Computed values

## LuCsO₂ in R-3m
MACE-MPA-0 (machine-learned potential) results
cell volume per atom: 17.9 Å3/atom

## Sn₂Mn₃ in Pnma
HSE12 results
remark: doubtful
cell volume per atom: 21.2 Å3/atom

## In₂Bi₂BaO₇ in R32
r²SCAN results
cell volume per atom: 21.0 Å3/atom

## ZnCd₅Se₅Te in P3
PET-OMat-S (machine-learned potential) results
cell volume per atom: 29.7 Å3/atom

## Zn₆Pd₂Pt in C2/m
MACE-MPA-0 (machine-learned potential) results
cell volume per atom: 14.5 Å3/atom

## NbTiSe₂Te₂ in P3m1
BEEF-vdW results
cell volume per atom: 25.8 Å3/atom

## Nb5Ir4Pd in P4/mmm, -1% uniaxial strain along [001]
MACE-MPA-0 (machine-learned potential) results
cell volume per atom: 16.2 Å3/atom

## GaAg₂ZnLa₄ in R-3m, R-3m-ordered, unlike-pair fraction 50%
PET-OMAD-S (machine-learned potential) results
cell volume per atom: 25.9 Å3/atom

## Y₂NOCl in P3m1
SevenNet-l3i5 (machine-learned potential) results
cell volume per atom: 18.1 Å3/atom

## WNiGa in Cmmm
r²SCAN results
cell volume per atom: 13.5 Å3/atom

## rock-salt SrO in Fm-3m
r²SCAN results
cell volume per atom: 17.3 Å3/atom
measured: volume = 17.01 Å³/atom (diffraction)

## C₁₈H₈B₂N₄O₄ in P-1
r2SCAN+rVV10 results
cell volume per atom: 10.9 Å3/atom
measured: volume = 11.64 Å³/atom (173 K, diffraction)

## Zn₂Au in Immm
optB88-vdW results
remark: doubtful: it relaxed to a cell whose proportions differ from the given one's by over 8%
cell volume per atom: 15.2 Å3/atom

## CuAu₃Sc₄ in P4/mmm, biaxially strained by +1.5% in the (001) plane
MACE-MPA-0 (machine-learned potential) results
cell volume per atom: 19.5 Å3/atom

## ordered CaS₀.₈Se₀.₂ in C2/m
GGA-PBEsol results
cell volume per atom: 23.0 Å3/atom

## Ba4Cu4TeSSe4 in P-1
r²SCAN results
cell volume per atom: 25.9 Å3/atom

## C₆Cl₄S₄ in P2₁/c
PET-MAD-S 1.6+D3(BJ) (machine-learned potential) results
cell volume per atom: 19.9 Å3/atom

## Al₂CuTi in P4/mmm
GGA-PBEsol results
cell volume per atom: 14.3 Å3/atom

## InRhIrTi in I-4m2
PET-MAD-S 1.6 (machine-learned potential) results
cell volume per atom: 15.6 Å3/atom

## CClN in Pmmn, at 1.5 GPa
optB88-vdW results
cell volume per atom: 17.2 Å3/atom
measured: CClN (Pmmn) at ambient pressure: volume = 21.63 Å³/atom (diffraction)

## EuOBr in P4/nmm, uniaxially strained by +1.6% along [001]
rev-vdW-DF2 results
cell volume per atom: 20.5 Å3/atom
measured: unstrained EuOBr (P4/nmm): volume = 20.57 Å³/atom (diffraction)

## GaTlSTe in P3m1, biaxially strained by +2% in the (0001) plane
vdW-DF3-opt1 results
cell volume per atom: 29.2 Å3/atom

## AlMg₃ScO₆ in R3m
MACE-MPA-0 (machine-learned potential) results
cell volume per atom: 11.6 Å3/atom

## Cd2ZnS2Se in I4mm
r²SCAN results
cell volume per atom: 20.1 Å3/atom

## Na₆Tl₃SbAs₂O₁₂ in I222
SevenNet-0 (machine-learned potential) results
cell volume per atom: 17.0 Å3/atom

## Zn₂Hg₄MgTe₇ in Imm2
r²SCAN results
cell volume per atom: 33.2 Å3/atom

## Zn₄Au₅Hf in P4/mmm
GGA-PBEsol results
cell volume per atom: 16.0 Å3/atom

## InBiOS₂ in P4/nmm
MACE-MPA-0+D3(BJ) (machine-learned potential) results
cell volume per atom: 19.8 Å3/atom

## In3S4 in Fd-3m, +1% biaxial strain in the (001) plane
SevenNet-0 (machine-learned potential) results
cell volume per atom: 25.3 Å3/atom
measured: unstrained In3S4 (Fd-3m): volume = 22.02 Å³/atom (diffraction)

## FeWV₂ in Fm-3m
GGA-PBEsol results
cell volume per atom: 12.8 Å3/atom

## AlNb₂N in P6₃/mmc, biaxially strained by +1.2% in the (10-10) plane
HSE results
cell volume per atom: 13.9 Å3/atom

## CdCu₂SiS₄ in Ama2
r²SCAN results
cell volume per atom: 20.0 Å3/atom
measured: CdCu2SiS4 (Pmn21): volume = 19.24 Å³/atom (diffraction)